DFT results

At the HSE06 level, InAl2BP4 in No. 160 (at a pressure of 4 GPa) shows a calculated smallest valence-to-conduction band gap at the same k-point of 0.919 eV.
At the r²SCAN+rVV10+SOC level, Cs2WO2S2 in C2/c (-2.25% biaxial strain in the (001) plane) shows a ΔE vs. the undeformed cell of 4.304 meV per atom and an avg. in-plane stress (+ = tension) of -1.149 GPa.
According to PBEsol, CdHgZn3Te5 (cadmium mercury zinc telluride) in No. 160 has a bulk modulus B of 46 GPa.
According to MACE-MPA-0 (machine-learned potential), LuRbO2 (lutetium rubidium oxide) in No. 166 has a volume per atom of 18.6 Å^3/atom. When it is measured, the volume is 15.98 Å³/atom (diffraction).
According to r²SCAN, Cd6Zn2SSe7 in No. 156 ((0001) in-plane biaxial strain of +4.5%) has a volume per atom of 28.3 Å^3/atom.
At the PBEsol level, intermetallic YHfZn2 in No. 123 shows an elastic stiffness coefficient c13 of 76.49 GPa, an elastic stiffness coefficient c33 of 128.1 GPa, an elastic stiffness coefficient c44 of 62.76 GPa, a Drude ħω_p (rms average over x, y and z) of 3.073 eV, a Drude plasma frequency for light polarized in the basal plane of 3.434 eV and a c-axis unscreened plasma energy of 2.178 eV.
According to r²SCAN+SOC, Y3In2Al in P4/mmm has a volume per atom of 25.4 Å^3/atom.
At the r²SCAN level, Al2C in P-3m1 shows a formation energy per atom of -0.09 eV/atom.
According to MACE-MPA-0 (machine-learned potential), ZnCdHg3STe4 in No. 8 has a v_t (polycrystal) of 1.501 km/s and an elastic-constant Debye temperature T_D of 155.6 K.
At the WC level, Mg4CdO5 in I4/m (remark: doubtful) shows a directionally averaged hole effective mass (harmonic mean) of 1.587 m_e.
According to HSE06, RbKTl2Ag4Te4 in C2/m has a calculated smallest valence-to-conduction band gap at the same k-point of 1.213 eV.
According to PBEsol, Sr2ScBiO6 in I4/m (remark: without LO-TO splitting) has a top zone-centre optical mode of 706 cm-1.